* rhombohedral zinc telluride (ZnTe) [R-3m, rhombohedral], two-dimensional crystal, number of layers: 3: rVV10 reciprocal of the direction-averaged inverse hole effective mass 0.200 m_e
* pyrite-type PdSe2, (010) facet, slab thickness = 15.0 Å: HSE12 workfunction 4.90 eV [measured: PdSe2 (puckered pentagonal layered, Pbca): work function 4.88 eV (film, 20 layers, Kelvin probe force microscopy)]
* orthorhombic SrLa7 intermetallic [Immm, orthorhombic], (010) facet, slab thickness = 11.4 Å: r2SCAN meta-GGA workfunction 2.90 eV
* rhombohedral molybdenum iridium oxide (MoIr3O8) [R-3, rhombohedral], fluorine substituting for oxygen (next to 3 Ir), on 1 of 16 sublattice sites: r2SCAN meta-GGA density of electronic states g(E) within roughly 0.4 eV on either side of the Fermi level 0.369 states/eV per atom
* monoclinic magnesium molybdenum tungsten selenide (Mg2MoWSe8) [P2, monoclinic]: DFT (PBEsol) mean atomic volume 23.0 A^3/atom
* triclinic Li4Ga4S4Te3Se [P1, triclinic]: PET-OMat-S (machine-learned potential) incompressibility 34 GPa
* orthorhombic CoPO4 [Pnma, orthorhombic]: TASK (remark: not the ground state) maximum site-projected spin moment 3.161 μB [measured: ordered moment 3.1 μB (for Co, neutron powder diffraction)]
* rhombohedral magnesium zinc oxide (Mg5Zn3O8) [R-3m, rhombohedral], copper substituting for magnesium (site 2 of 3), Cu doping level: 6.67%: HSE06 hybrid DFT lattice parameter a 2.987 angstrom, unit-cell parameter c 58.65 angstrom, change in cell volume per atom 0.082 %